O4SnZr (P-3m1), +1.5% biaxial strain in the (0001) plane, other dimensions held; SCAN; theoretical energy band gap: 2.35 eV
Ag3AuSn4 (C2/m); MACE-MPA-0 (machine-learned potential); formation energy per atom: -0.04 eV atom⁻¹
FeI6Sr2 (Fm-3m); SevenNet-l3i5 (machine-learned potential); V/N: 35.2 A^3/atom
ordered Ge0.5Si0.5O2 (Cmmm); LDA; V/N: 8.4 A^3/atom
ordered Zr0.25Hf0.75Si (Pmm2), on the lattice of ZrTi3Si4; PBEsol; average distance from each atom to its closest neighbor: 2.616 Å; Hf-site bond distance averaged over the first neighbor shell: 2.790 Å
Na2O3Si (Cmc2_1); PBEsol+D3; V/N: 12.7 A^3/atom; vs observed: volume = 12.58 Å³/atom (diffraction)
AsCrNi (P-62m), -2.4% biaxial strain in the (0001) plane; PBE; spin polarisation of the electronic states near the Fermi level: 49.32 %; maximum local spin moment: 2.679 μB; average in-plane stress (tensile positive): -4.928 GPa; vs observed: unstrained AsCrNi (P-62m): ordered moment = 1.25 μB (powder, for Cr, neutron diffraction)
LaPb3Rh (I4mm); SevenNet-0 (machine-learned potential) (remark: doubtful: it relaxed to a cell whose proportions differ from the given one's by over 8%); formation energy per atom: -0.27 eV atom⁻¹
AgCl2Na (P3m1); PBE; theoretical energy band gap: 1.98 eV
ordered Mg0.5Zn0.5F2 (Cmmm); B3LYP; theoretical energy band gap: 7.45 eV
ordered YGa0.5Al0.5N2 (P2/m), on the lattice of Y2ScAlN4; PBEsol; frequency of the lowest Γ-point optical mode (negative values denote imaginary frequencies): -42.24 1/cm
ordered In0.75Ga0.25As0.25Sb0.75 (Amm2); PET-MAD-S 1.6 (machine-learned potential) (remark: without LO-TO splitting); top zone-centre optical mode: 206 1/cm
berlinite AlO4P (P3_121), +2% biaxial strain in the (0001) plane; LDA; theoretical minimum direct band gap: 5.289 eV
Ge2NiPd (P2_1/m); LDA; formation energy per atom: -0.44 eV atom⁻¹
ordered InP0.5As0.5 (Cm), +1.6% biaxial strain in the (001) plane; HSE06 (remark: doubtful: the step to a band edge, which was taken from another method's bands, may not hold here); theoretical minimum direct band gap: 0.544 eV
TiF3, sheet, -1% biaxial strain in its plane; WC; electronic density of states near the Fermi level (within about 0.2 eV): 0.997 states/eV per atom; spin polarisation of the electronic states near the Fermi level: 100 %; maximum local spin moment: 0.716 μB